First-principles data

According to r²SCAN, Al3ZnPa2 (#194) has an on-site magnetic moment m_Pa of 0.45 Bohr magnetons.
According to r²SCAN, Ni15MnSb4 (#123) has an on-site magnetic moment m_Mn of 3.66 Bohr magnetons.
At the r²SCAN+U+rVV10 level, CrAgNaBr6 (#149) shows an on-site magnetic moment m_Ag of -0.28 Bohr magnetons, an on-site magnetic moment m_Cr of 2.90 Bohr magnetons and an on-site magnetic moment m_Br of -0.12 Bohr magnetons.
At the r²SCAN level, CuAg2P4O12 (#15) shows an on-site magnetic moment m_Cu of 0.74 Bohr magnetons.
At the r²SCAN+U level, Mn2AcTlO6 (#44) shows an on-site magnetic moment m_Mn of 3.37 Bohr magnetons.
At the r²SCAN level, In2Mg2LaCa2 (#166) shows an on-site magnetic moment m_Ca of 0.06 Bohr magnetons and an on-site magnetic moment m_La of 0.14 Bohr magnetons.
At the r²SCAN+rVV10 level, UK2S3 (#12) shows an on-site magnetic moment m_U of 1.96 Bohr magnetons.
At the r²SCAN level, Mg5ScLa2 (#139) shows an on-site magnetic moment m_La of 0.15 Bohr magnetons and an on-site magnetic moment m_Sc of 0.07 Bohr magnetons.
At the r²SCAN level, PuSc3Na4S8 (#166) shows an on-site magnetic moment m_Pu of 4.64 Bohr magnetons.
At the r²SCAN+U+rVV10 level, CrLi6I8 (#139) shows an on-site magnetic moment m_Cr of 3.76 Bohr magnetons.
According to r²SCAN+U, Mn2CuF9 (#12) has an on-site magnetic moment m_Cu of -0.83 Bohr magnetons and an on-site magnetic moment m_Mn of 2.92 Bohr magnetons.
According to r²SCAN, HfTiMnFe (P4mm) has an on-site magnetic moment m_Hf of -0.45 Bohr magnetons, an on-site magnetic moment m_Ti of -0.95 Bohr magnetons, an on-site magnetic moment m_Mn of 3.19 Bohr magnetons and an on-site magnetic moment m_Fe of 1.86 Bohr magnetons.
According to r²SCAN+rVV10, Np2AcRb3Te6 (#12) has an on-site magnetic moment m_Np of 3.87 Bohr magnetons.
At the r²SCAN level, Hf2TaCo (P4/mmm) shows an on-site magnetic moment m_Hf of -0.06 Bohr magnetons, an on-site magnetic moment m_Ta of -0.06 Bohr magnetons and an on-site magnetic moment m_Co of 1.37 Bohr magnetons.
According to r²SCAN, PuK2O2F4 (#12) has an on-site magnetic moment m_Pu of 1.65 Bohr magnetons and an on-site magnetic moment m_O of -0.10 Bohr magnetons.
At the r²SCAN level, IrNi2Ba (#166) shows an on-site magnetic moment m_Ni of 0.31 Bohr magnetons and an on-site magnetic moment m_Ir of 0.31 Bohr magnetons.
At the r²SCAN level, Cu2Bi2CeO4S2 (#139) shows an on-site magnetic moment m_Ce of 0.27 Bohr magnetons, an on-site magnetic moment m_Cu of -0.07 Bohr magnetons and an on-site magnetic moment m_S of -0.04 Bohr magnetons.
At the r²SCAN+U level, Am6PuO12 (#148) shows an on-site magnetic moment m_Pu of -3.50 Bohr magnetons and an on-site magnetic moment m_Am of 5.15 Bohr magnetons.
At the r²SCAN level, VPaScO6 (#5) shows an on-site magnetic moment m_V of 0.75 Bohr magnetons.
At the r²SCAN level, IrBaTeO6 (#149) shows an on-site magnetic moment m_Ir of 0.46 Bohr magnetons.
At the r²SCAN+U level, PuHgTlCl6 (#163) shows an on-site magnetic moment m_Pu of 4.72 Bohr magnetons.
According to r²SCAN, CoRh2Pt3 (P21/m) has an on-site magnetic moment m_Co of 2.31 Bohr magnetons.
In experiments on CoPt (CuAuI type, P4/mmm), the ordered moment is 0.25 μB (for Pt, ordered). In experiments on CoPt (P4/mmm), the ordered moment is 1.7 μB (powder, for Co, neutron diffraction). At the r²SCAN level, CoPt (R-3m) shows an on-site magnetic moment m_Co of 2.10 Bohr magnetons and an on-site magnetic moment m_Pt of 0.25 Bohr magnetons.
At the r²SCAN level, MnCe3Na4S8 (#166) shows an on-site magnetic moment m_Ce of 0.72 Bohr magnetons and an on-site magnetic moment m_Mn of 4.48 Bohr magnetons.
According to r²SCAN, SnMnZr (#194) has an on-site magnetic moment m_Zr of -0.26 Bohr magnetons and an on-site magnetic moment m_Mn of 3.74 Bohr magnetons.
At the r²SCAN+rVV10 level, PuIn2CsCl6 (#1) shows an on-site magnetic moment m_Pu of 4.71 Bohr magnetons.
According to r²SCAN+rVV10, Pu2CeK2S6 (#12) has an on-site magnetic moment m_Ce of 0.74 Bohr magnetons and an on-site magnetic moment m_Pu of 4.48 Bohr magnetons.
According to r²SCAN+rVV10, La2Na4Br9 (#165) has an on-site magnetic moment m_La of 0.23 Bohr magnetons.
According to r²SCAN+U, NaPu4Br10 (I4/m) has an on-site magnetic moment m_Pu of 5.48 Bohr magnetons.
At the r²SCAN level, Co3CrTi4 (#123) shows an on-site magnetic moment m_Cr of -1.90 Bohr magnetons.
According to r²SCAN+U, Na2MnU2(C2O4)6·4H2O (#2) has an on-site magnetic moment m_Mn of 4.29 Bohr magnetons and an on-site magnetic moment m_U of 1.74 Bohr magnetons.
At the r²SCAN level, CuNi2 (#164) shows an on-site magnetic moment m_Ni of 0.70 Bohr magnetons.